Calculated properties

Task: estimate the r²SCAN result for Ti₁₂PtIn₃ [P4/mmm].
Answer: mean atomic volume 18 Å^3/atom

Task: estimate the r2SCAN+rVV10 result for K₃AlSb₂ [Ibam].
Answer: mean atomic volume 37 Å^3/atom

Task: estimate the r²SCAN result for Ca₅MgZn₄ [P4/mmm].
Answer: mean atomic volume 26 Å^3/atom

Q: What does r²SCAN give for Ti₂Ir₃In₂ [R-3m]?
A: The mean atomic volume is 17 Å^3/atom.

Q: What does r²SCAN give for Hf2TiS4 [C2/m]?
A: The mean atomic volume is 19 Å^3/atom.

Q: What does r²SCAN give for Nb₆MnAl [Pm-3]?
A: The mean atomic volume is 17 Å^3/atom.

Task: estimate the r²SCAN result for β-IrSn₄.
Answer: mean atomic volume 23 Å^3/atom
Experiment gives it a volume of 22.66 Å³/atom (diffraction).

Task: estimate the r²SCAN result for ScMn₂Al₅ [I4/mmm].
Answer: mean atomic volume 15 Å^3/atom

Q: What does r2SCAN+U give for Ni₂O(SO₄) [I4₁/amd]?
A: The mean atomic volume is 11 Å^3/atom.

Task: estimate the r²SCAN result for Zr₄RhGe [I422].
Answer: mean atomic volume 20 Å^3/atom

Task: estimate the r2SCAN+U+rVV10 result for TlPbCo₂Br₈ [R-3].
Answer: mean atomic volume 31 Å^3/atom

Q: What does r2SCAN+U give for MnCr2Ti3(PO4)6 [P1]?
A: The mean atomic volume is 12 Å^3/atom.

Task: estimate the r2SCAN+U result for Sr₂CoO₄ [P1].
Answer: mean atomic volume 13 Å^3/atom

Q: What does r²SCAN give for Zr₃Ti₃NiAs₂ [P-62m]?
A: The mean atomic volume is 17 Å^3/atom.

Task: estimate the r²SCAN result for Mg₂PdAu [Fm-3m].
Answer: mean atomic volume 17 Å^3/atom

Q: What does r2SCAN+rVV10 give for La₃ScS₆ [R-3]?
A: The mean atomic volume is 27 Å^3/atom.

Q: What does r2SCAN+rVV10 give for RbIn2PuBr6 [P1]?
A: The mean atomic volume is 37 Å^3/atom.

Task: estimate the r2SCAN+rVV10 result for Cs₂KI₃ [P-3m1].
Answer: mean atomic volume 52 Å^3/atom

Q: What does r²SCAN give for Sr₂Pt₂Ga [C2/c]?
A: The mean atomic volume is 23 Å^3/atom.

Q: What does r2SCAN+U give for LiNpClF₄ [C2/m]?
A: The mean atomic volume is 17 Å^3/atom.

Q: What does r2SCAN+rVV10 give for CoPdSe4 [P2/m]?
A: The mean atomic volume is 19 Å^3/atom.

Q: What does r²SCAN give for FeNiCu [Imm2]?
A: The mean atomic volume is 11 Å^3/atom.

Q: What does r²SCAN give for Li₂Mo₄O₁₃ [P-1]?
A: The mean atomic volume is 13 Å^3/atom.
Experimentally, Li2Mo4O13 (P21) has a volume of 13.11 Å³/atom (153 K, diffraction).

Q: What does r²SCAN give for Ag₁₂Zn₂Ga₅ [C2/m]?
A: The mean atomic volume is 17 Å^3/atom.

Q: What does r2SCAN+rVV10 give for Cs(NH3)2Se [Cmcm]?
A: The mean atomic volume is 12 Å^3/atom.

Q: What does r2SCAN+rVV10 give for AlAsS3 [C2/m]?
A: The mean atomic volume is 23 Å^3/atom.

Task: estimate the r²SCAN result for PtCu₆Au [P4/mmm].
Answer: mean atomic volume 13 Å^3/atom

Task: estimate the r²SCAN result for La₆Zr₈F₄₇ [C2].
Answer: mean atomic volume 16 Å^3/atom

Q: What does r²SCAN give for Ba₂Pd₆ZnAs [C2/m]?
A: The mean atomic volume is 22 Å^3/atom.

Q: What does r²SCAN give for BaAl2GeO6 [C2/c]?
A: The mean atomic volume is 14 Å^3/atom.

Task: estimate the r²SCAN result for SrCaZnGa [Amm2].
Answer: mean atomic volume 28 Å^3/atom

Q: What does r²SCAN give for TaSi [Immm]?
A: The mean atomic volume is 16 Å^3/atom.